First-principles data

| formula | space group | case | method | theoretical band gap [eV] | experiment |
|---|---|---|---|---|---|
| monoclinic Ag$_3$ICl$_4$ | C2/m | - | r2SCAN+D4 | 0.82 | - |
| tetragonal Pt$_2$CuZn | P4/mmm | - | PBEsol | 0.00 | - |
| hexagonal KSnAs | P6$_3$mc | - | HSE06 | 0.97 | optical gap 0.65 eV (from a Tauc plot for an indirect gap, at an unstated temperature, by diffuse reflectance) |
| Na2LiGa3Te6 | I-42d | - | an optimally tuned hybrid with spin-orbit coupling | 2.76 | - |
| triclinic MgGa$_2$Br$_8$ | P$\bar{1}$ | - | HSE06 | 4.35 | - |
| hexagonal CaPb$_2$Cl$_6$ | P$\bar{6}$2m | - | HSE06 | 3.88 | - |
| tetragonal Li$_3$BeAsS | P4/nmm | - | r2SCAN | 1.72 | - |
| anti-CdCl2-type Cs2O | R-3m | - | DD-RSH-CAM with spin-orbit coupling | 3.43 | band gap 2.0 eV |
| orthorhombic Ba$_2$Ru$_2$Ge | Immm | - | PBEsol | 0.00 | - |
| monoclinic palladium diselenide | - | - | r2SCAN+rVV10 | 0.00 | PdSe2 (layered pentagonal, Pbca): band gap 0.49 eV (300 K, photoconductor spectral response) |
| orthorhombic Tl$_2$Sb | Pnma | no spin | r2SCAN | 0.00 | - |
| trigonal ordered Na$_{1.5}$Li$_{0.5}$TiO$_3$ | P3$_1$12 | - | HSE06 | 4.96 | - |
| hexagonal RaPdCd | P$\bar{6}$2m | - | PBE | 0.00 | - |
| cubic diantimony trioxide | - | - | DD-r2SCANH with spin-orbit coupling | 5.11 | band gap 4.2 eV (senarmontite) |
| tetragonal Li$_5$Pt$_3$Sb$_3$ | I$\bar{4}$m2 | - | PBEsol | 0.00 | - |
| tetragonal ordered Mg$_{0.8}$Zn$_{0.2}$O | I4/mmm | - | HSE06 | 4.65 | - |
| orthorhombic LiCa$_3$Ag$_2$P$_3$ | Amm2 | - | HSE06 | 1.18 | - |
| tetragonal RbPt$_4$Si$_3$ | P4/mmm | - | r2SCAN | 0.00 | - |
| ZrRuSb | F-43m | - | r2SCAN | 0.00 | - |
| monoclinic CaMgBeN$_2$ | C2/m | - | r2SCAN | 1.48 | - |
| monoclinic Rb$_2$BiSbTe$_4$ | P2/m | start: r²SCAN | GW (G0W0@r2SCAN) | 1.42 | - |
| ilmenite-type calcium metaplumbate | - | - | HSE06 | 2.95 | - |
| tetragonal SrS$_3$ (strontium trisulfide) | P$\bar{4}$2$_1$m | - | HSE06 | 2.57 | - |
| hexagonal RaPtSb | P$\bar{6}$m2 | - | PBEsol | 0.00 | - |